DFT results

HSE06 hybrid DFT run on Na4GaI5 in #87 finished: theoretical lowest direct bandgap = 3.389 eV, m_h* (harmonic average over directions) = 0.537 mₑ
DFT (PBEsol) run on MgIn2Se4 in I-4 (remark: doubtful) finished: static dielectric constant ε_0 = 10.2
DFT (PBEsol) run on CdTiO3 in Cmc21, on the lattice of ZnTiO3 (remark: without LO-TO splitting) finished: highest Γ-point phonon frequency = 742 cm⁻¹ [observed: unstrained CdTiO3 (R-3): highest zone-centre phonon 694 cm⁻¹ (powder, Raman spectroscopy)]
DFT (PBEsol) run on InAl2P2As in #156 finished: polycrystalline shear wave velocity = 3.187 km s⁻¹, θ_D from the mean sound velocity = 372.9 K
HISS run on Be2Zn3CdTe6 in #1 finished: electron effective mass m* = 0.19 mₑ
TM run on In3NAsSb in #156, +0.5% uniaxial strain along [1-100] finished: D(E) averaged from about 0.2 eV below to about 0.2 eV above E_F = 0.170 states/eV per atom
r2SCAN50 run on SbCrF6 in R-3 finished: net magnetic moment μ = 0.38 Bohr magnetons per atom
r2SCAN meta-GGA run on Al2Te3 in Cm finished: static dielectric constant ε_0 = 9.2
MS1 run on PdAuCoSn2 in P3m1 finished: ΔH_f = -0.20 eV atom⁻¹
PET-OMat-S (machine-learned potential) run on BaSr in #164 finished: ΔH_f = 0.01 eV atom⁻¹
DFT (PBEsol) run on SrCoF6 in R-3m, +0.75% uniaxial strain along [1-100] (remark: doubtful; without LO-TO splitting) finished: highest Γ-point phonon frequency = 614 cm⁻¹
HSE06 hybrid DFT run on CaMgFe4O6 in #12 finished: cell volume per atom = 10.6 Å³ per atom
SevenNet-l3i5+D3(BJ) (machine-learned potential) run on MgCd3Hg2S6 in #156, +1.6% uniaxial strain along [11-20], other dimensions held finished: strain-induced change in total energy = 1.497 meV/atom, uniaxial stress (+ tensile, − compressive) = 1.187 GPa
DFT (PBEsol) run on NaAuP2 in #8 finished: cell volume per atom = 22.6 Å³ per atom
r2SCAN meta-GGA run on RbTlS5 in Cm finished: ΔH_f = -0.48 eV atom⁻¹
r2SCAN+D3(BJ) run on Mg2Cd3SSe4 in #160, -1.5% biaxial strain in the (0001) plane finished: theoretical energy band gap = 1.57 eV
r2SCAN+rVV10 run on NiCu in #51, on the lattice of PtCu finished: D(E) averaged from about 0.2 eV below to about 0.2 eV above E_F = 0.961 states/eV per atom, ⟨v_F⟩ = 2.875 10⁵ m/s, electron spin polarization in an energy window around E_F = -65.07 %, largest local magnetic moment (spin contribution) = 0.652 μ_B
r2SCAN+SOC run on HfTa2V3N6 in P-6m2 finished: cell volume per atom = 9.7 Å³ per atom
SG4 run on ScNiC2 in #38 finished: D(E) averaged from about 0.2 eV below to about 0.2 eV above E_F = 0.360 states/eV per atom, ⟨v_F⟩ = 3.043 10⁵ m/s
MACE-MPA-0 (machine-learned potential) run on Li2BaCaSb2 in P-3m1 finished: bulk modulus B = 36 GPa
HSE06 hybrid DFT run on InGa3P3Sb in #6 finished: cell volume per atom = 23.7 Å³ per atom
DFT (PBEsol) run on La2SeSO6Cl2 in #6 finished: cell volume per atom = 22.7 Å³ per atom
PET-OMAD-S (machine-learned potential) run on MgNiSi in #129 (remark: without LO-TO splitting) finished: highest Γ-point phonon frequency = 349 cm⁻¹
r2SCAN+rVV10 run on LaCo3Pd2 in #65, -2% uniaxial strain along [010] finished: cell volume per atom = 16.0 Å³ per atom
DFT (PBEsol) run on ZrW3B4 in #25 (remark: without LO-TO splitting) finished: highest Γ-point phonon frequency = 721 cm⁻¹
r2SCAN meta-GGA run on Ca2LaAgF8 in #139 (remark: doubtful) finished: m_h* (harmonic average over directions) = 7.567 mₑ
r2SCAN+rVV10 run on GeNb3C3Sn in #25 finished: ΔH_f = 0.17 eV atom⁻¹
r2SCAN meta-GGA run on Au2CdSiSeTe3 in Cm finished: average of the 4 shortest interatomic distances from the Au site = 2.715 Å
v2-sregTM run on Hf3ZrTi2N6 in P4/mmm finished: D(E) averaged from about 0.4 eV below to about 0.4 eV above E_F = 0.382 states/eV per atom
DFT (PBEsol) run on Sr2BN2I in #166 (remark: without LO-TO splitting) finished: highest Γ-point phonon frequency = 1722 cm⁻¹
CAM-B3LYP run on PdZnF4 in #82 (remark: doubtful: it relaxed to a cell whose proportions differ from the given one's by over 8%) finished: theoretical energy band gap = 6.97 eV
HSE06+D3(BJ) run on AlOCl in Pmmn finished: theoretical lowest direct bandgap = 7.774 eV